Calculated properties

## K2Ca(CO3)2 in R-3m, No. 166
r²SCAN results
C44: 14.0 GPa
C66: 44.4 GPa

## orthorhombic caesium sulphate
revPBE+D3 results
formation energy: -1.89 eV atom⁻¹
experiment: formation enthalpy -1419 kJ/mol (orthorhombic H1_6, 298 K)

## hypodiboric acid (H4B2O4) in P21/c, No. 14
BEEF-vdW results
cell parameter a: 8.160 Å
b: 7.837 Å
c-axis lattice parameter: 7.394 Å
beta: 119.59 deg

## L12 Zr3Al
revTPSS results
cell parameter a: 4.348 Å
experiment: a = 4.372 Å (Cu3Au type)

## cubic Laves phase LaRh2
r²SCAN results
formation energy: -0.73 eV atom⁻¹

## perovskite gadolinium scandium oxide
PBEsol results
remark: of the electrons alone, at long wavelengths
refractive index n: 2.25
optical birefringence: 0.0630
experiment: GdScO3 (Pnma): refractive index 2.17 (film, ellipsometry at 400 nm)

## double perovskite barium magnesium tungstate in Fm-3m, No. 225, r2SCAN-optimized structure
G0W0 and the Bethe-Salpeter equation, for the lowest exciton, which may be dark or indirect results
calculated Eg (optical): 3.74 eV

## disodium ditungstate (Na2W2O7) in Cmce, No. 64
r²SCAN results
formation energy: -2.34 eV atom⁻¹
experiment: formation enthalpy -2401 kJ/mol

## KPb2Cl5 in P21/c
r²SCAN0 results
remark: it relaxed far from the starting structure
formation energy: -1.63 eV atom⁻¹

## rock-salt ScN in Fm-3m
r²SCAN0 results
cell parameter a: 4.485 Å
experiment: a = 4.498 Å (powder X-ray diffraction)

## barium gadolinium niobate double perovskite in I4/m, No. 87
RPBE results
total magnetic moment per atom: 0.70 Bohr magnetons per atom

## iron(II) orthosilicate (Fe2SiO4) in Pnma, No. 62
PBE0 results
formation energy: -2.17 eV atom⁻¹
experiment: formation enthalpy -1479.9 kJ/mol, or -2.1912 eV/atom (fayalite, 298 K)

## zinc-blende AlP in F-43m
PBE results
rigidity modulus μ of the isotropic aggregate: 46.9 GPa
E_iso: 118 GPa
isotropic Poisson's ratio: 0.261
C11: 125 GPa
C12: 61.1 GPa
C13: 61.1 GPa

## PrNi5 in P6/mmm, No. 191
RPBE results
remark: 4f moments left out
total magnetic moment per atom: 0.27 Bohr magnetons per atom

## (NH4)6Sb4(SO4)3F12 in P3, No. 143
HSEsol results
remark: of the electrons alone, at long wavelengths
refractive index n: 1.56
optical birefringence: 0.0119

## cubic cesium trichlorostannate in Pm-3m, No. 221
r²SCAN+rVV10 results
atomisation energy per atom: 3.33 eV atom⁻¹

## rock-salt BaO in Fm-3m
SCAN results
C33: 133 GPa
C44: 35.1 GPa
C66: 35.1 GPa
experiment: C44 34.4 GPa (rocksalt)

## cubic CoSe2 in Pa-3
r²SCAN results
formation energy: -0.33 eV atom⁻¹
experiment: formation enthalpy -92.5 kJ/mol (298.15 K, from cell measurements at 343 to 431 K, electrochemical cell)

## cubic silicon hexaboride
PBEsol results
remark: from a calculation that gave no moduli
C11: 418 GPa
C12: 24.8 GPa
C13: 24.8 GPa
C33: 418 GPa
C44: -12.2 GPa
C66: -12.2 GPa

## CsSbS2 in P21/c, on the r2SCAN+rVV10 structure
LC-ωPBE results
calculated bandgap: 7.24 eV

## USi2 in I41/amd
PBE+D3 results
cell volume per atom: 17.4 A^3/atom
experiment: volume 18.14 Å³/atom (diffraction)

## C15 GdRh2
PET-OMATPES (a learned potential that was trained on r²SCAN), at its own relaxed structure and not DFT's results
formation energy: -0.74 eV atom⁻¹
experiment: formation enthalpy -196 kJ/mol (give or take 0.017, by direct synthesis calorimetry)

## Ni3Sn4 in C2/m
PBE+D3 results
cell parameter a: 12.152 Å
b: 4.048 Å
c-axis lattice parameter: 5.216 Å
beta: 105.29 deg
experiment: a = 12.214, b = 4.06, c = 5.219 Å (diffraction, on the paper's own axes)

## bismuth copper selenium oxide (BiCuOSe) in P4/nmm, No. 129
BEEF-vdW results
cell volume per atom: 18.3 A^3/atom

## rock salt barium monoselenide in Fm-3m, No. 225
optB88-vdW results
compression modulus: 39 GPa
experiment: bulk modulus 43 GPa (high-pressure x-ray diffraction)

## hcp technetium
HSE06 results
compression modulus: 343 GPa
experiment: bulk modulus 288 GPa (X-ray diffraction in a diamond anvil cell to 67 GPa)

## inyoite (CaB3O3(OH)5·4H2O)
r²SCAN+D4 results
rigidity modulus μ of the isotropic aggregate: 14.2 GPa
E_iso: 37.2 GPa
isotropic Poisson's ratio: 0.311
C11: 58.4 GPa
C12: 17.6 GPa
C13: 23.0 GPa

## caesium hexafluorohafnate (Cs2HfF6) in P-3m1, No. 164
B3LYP results
calculated bandgap: 9.45 eV

## orthorhombic lanthanum iron oxide
PBE+U results
formation energy: -2.76 eV atom⁻¹
experiment: formation enthalpy -2.801 eV/atom (compiled experimental thermochemistry)

## KIO4 in I41/a
revPBE+D3 results
remark: of the electrons alone, at long wavelengths
refractive index n: 1.64
optical birefringence: 0.0356
experiment: refractive index 1.6205 (tetragonal, at 589 nm)

## neodymium(III) phosphate (NdPO4) in P21/c, No. 14
r²SCAN+rVV10 results
formation energy: -3.32 eV atom⁻¹
experiment: formation enthalpy -1965 kJ/mol, or -3.394 eV/atom (monazite, powder, 298.15 K, high temperature drop solution calorimetry)

## Pb3Bi(PO4)3 in Cc, No. 9
MS2 results
formation energy: -1.92 eV atom⁻¹